Computed values

Crystal  Space group  Method  Remark  Result  measured
rutile NiF2  P42/mnm  r2SCAN+U  -  frequency of the highest phonon mode 550 1/cm; highest zone-center longitudinal optical phonon frequency 550 1/cm; arithmetic mean of the phonon frequencies 292 1/cm; Debye temp. (from avg. phonon frequency) 561 K; maximum phonon gap 0 1/cm; zero-point energy correction 54.4 meV atom⁻¹  Debye temperature 459 K (single crystal, from elastic constants)
zinc-blende InSb  F-43m  r2SCAN+rVV10  may be too low, without LO-TO splitting  frequency of the highest phonon mode 182 1/cm  -
ScSe₃  Cmcm, #63  r2SCAN+rVV10  -  frequency of the highest phonon mode 251 1/cm; arithmetic mean of the phonon frequencies 147 1/cm; Debye temp. (from avg. phonon frequency) 282 K; maximum phonon gap 0 1/cm; zero-point energy correction 27.3 meV atom⁻¹; constant-volume specific heat capacity at 298 K 0.338 J g⁻¹ K⁻¹  -
In2BP3O12  P63/m  r2SCAN  -  frequency of the highest phonon mode 1447 1/cm; highest zone-center longitudinal optical phonon frequency 1447 1/cm; arithmetic mean of the phonon frequencies 532 1/cm; Debye temp. (from avg. phonon frequency) 1021 K; maximum phonon gap 209 1/cm; zero-point energy correction 99.0 meV atom⁻¹  -